Calculated properties

Calculations on MnCoPdNi in #25 ((100)-plane biaxial strain: +1.5%) with DFT-PBEsol yield a volume of 12.5 Å³ per atom. With PET-OMAD-S (machine-learned potential), we obtain for BaZrPI in #160 ((10-10)-plane biaxial strain: -1.6%) a volume of 27.1 Å³ per atom. With DFT-PBEsol, we obtain for Ti6Ni16Ge7 in Fm-3m a volume of 12.3 Å³ per atom. Calculations on HfZrSi$_2$N$_4$O$_2$ in #1 with DFT-PBE yield a volume of 14.5 Å³ per atom. With SevenNet-l3i5 (machine-learned potential), we obtain for InGaPAs in P3m1 (+1% biaxial strain in the (0001) plane) a volume of 25.5 Å³ per atom. As measured, unstrained Ca2Ge (P63mc) has a volume of 31.39 Å³/atom (diffraction). With DFT-PBE, we obtain for antifluorite dicalcium germanide ((001)-plane biaxial strain: +4.5%) a volume of 33.7 Å³ per atom. As measured, unstrained GaS (P63/mmc) has a volume of 21.57 Å³/atom (diffraction). Calculations on gallium monosulfide in #166 ((0001)-plane biaxial strain: -1.2%) with PBE+D3(BJ) yield a volume of 21.4 Å³ per atom. When unstrained SiO2 (P6222) is measured, the volume is 13.23 Å³/atom (diffraction). With Vashishta (force field), we obtain for β-quartz silicon(IV) oxide ((0001)-plane biaxial strain: +1%) a volume of 13.5 Å³ per atom. Calculations on InGaN2 in P-4m2 (+1% biaxial strain in the (001) plane) with GFN1-xTB (tight binding) yield a volume of 14.9 Å³ per atom. When S (Fddd) is measured, the volume is 25.78 Å³/atom (diffraction). With DFT-PBE, we obtain for S in P3121 (remark: doubtful: it relaxed to a cell whose proportions differ from the given one's by over 8%) a volume of 30.8 Å³ per atom. Calculations on Sn$_2$BiTaO$_6$ in #25 with rVV10 yield a volume of 17.0 Å³ per atom. Experiment gives InPS4 (I-4) a volume of 23.87 Å³/atom (diffraction). With DFT (r2SCAN), we obtain for InPS4 in I-4 a volume of 25.0 Å³ per atom.